Calculated properties

Ga3P2N (Cc), +2% uniaxial strain along [100] / PET-MAD-S 1.6 (machine-learned potential) / V/N 17.0 Å3/atom
PbCaHf2O6 (I-42m) / MACE-MPA-0 (machine-learned potential) / V/N 13.7 Å3/atom
cubic RuCu (Pm-3m, cubic) / DFT (PBEsol) / V/N 12.4 Å3/atom
rhombohedral Ga2PSb (R3m, rhombohedral), -3% equibiaxial strain in (0001) / DFT (r2SCAN) / V/N 23.3 Å3/atom
tetragonal AuReO4 (I4_1/a, tetragonal) / PBEsol+U / V/N 13.3 Å3/atom
orthorhombic BaSrZr2O6 (Amm2, orthorhombic) / DFT (PBEsol) / V/N 14.4 Å3/atom
monoclinic InVAs2I2 (Cm, monoclinic) / vdW-DF-cx / V/N 28.4 Å3/atom
rhombohedral InGaSe2 (R3m, rhombohedral) / PET-MAD-S 1.6+D3(BJ) (machine-learned potential) / V/N 26.7 Å3/atom
tetragonal HgTlAlTe4 (I-4, tetragonal) / PET-OMAD-S (machine-learned potential) / V/N 33.0 Å3/atom
monoclinic MgZnO2 (Cm, monoclinic), +3% equibiaxial strain in (001) / rigid-ion Morse (force field) / V/N 12.1 Å3/atom
fluorite cadmium difluoride (Fm-3m, cubic), -3.6% equibiaxial strain in (001) / MACE-MPA-0 (machine-learned potential) / V/N 13.2 Å3/atom [experiment: unstrained CdF2 (Fm-3m): volume 13.03 Å³/atom (diffraction)]
CdZnTe2 (P3m1) / bond-order (force field) / V/N 30.7 Å3/atom
tetragonal tungstia (P4/ncc, tetragonal) / PET-OMat-S (machine-learned potential) (remark: doubtful) / V/N 14.3 Å3/atom [experiment: volume 13.74 Å³/atom (diffraction)]
In2GaN3 (P3m1) / DFT (PBEsol) / V/N 14.1 Å3/atom
tetragonal Al2AgCuCl8 (P-4, tetragonal) / DFT (PBE) / V/N 29.1 Å3/atom
rock salt baria (Fm-3m, cubic) / DFT (r2SCAN) / V/N 21.3 Å3/atom
Mg2PdZn (P4/mmm) / DFT (PBE) / V/N 17.0 Å3/atom
cubic AlB3As4 (P-43m, cubic) / DFT (PBEsol) / V/N 15.9 Å3/atom
hexagonal SiGeO4 (P6_3mc, hexagonal) / SevenNet-0+D3(BJ) (machine-learned potential) / V/N 19.0 Å3/atom
monoclinic TaMoS2Se2 (Pm, monoclinic) / PBE+D3(BJ) / V/N 19.0 Å3/atom
orthorhombic Ga3PAs2 (Imm2, orthorhombic) / DFT (r2SCAN) / V/N 21.9 Å3/atom
rhombohedral ScGaO3 (R32, rhombohedral), 16 GPa / DFT (PBE) / V/N 10.3 Å3/atom
rhombohedral InAlSb2 (R3m, rhombohedral), 8 GPa / DFT (PBE) / V/N 29.2 Å3/atom
tetragonal FeMnCdPb (P4mm, tetragonal) / DFT (PBEsol) / V/N 17.4 Å3/atom
trigonal Si2GeSn (P3m1, trigonal) / SevenNet-l3i5 (machine-learned potential) / V/N 24.7 Å3/atom
monoclinic tungsten sulfide selenide (Cm, monoclinic), -1% equibiaxial strain in (001) / PBE+D3(BJ) / V/N 18.4 Å3/atom
CoAl2O4 (Fd-3m), -2.4% uniaxial strain along [110] / PET-OMat-S (machine-learned potential) / V/N 9.7 Å3/atom
B2 MnPd, +2% [001] uniaxial strain / PET-OMat-S (machine-learned potential) / V/N 15.2 Å3/atom [experiment: unstrained MnPd (Pm-3m): volume 15.63 Å³/atom (diffraction)]
trigonal NiPt (P3m1, trigonal), ISPIN = 1 / revPBE / V/N 13.8 Å3/atom
monoclinic VAl3O6 (Pc, monoclinic) / PBE+U / V/N 9.3 Å3/atom
hexagonal cadmium monosulfide (P6_3mc, hexagonal) / DFT (PBEsol) / V/N 24.8 Å3/atom [experiment: CdS (F-43m): volume 24.81 Å³/atom (diffraction)]
hexagonal YCo4C (P6/mmm, hexagonal) / DFT (PBE) / V/N 12.1 Å3/atom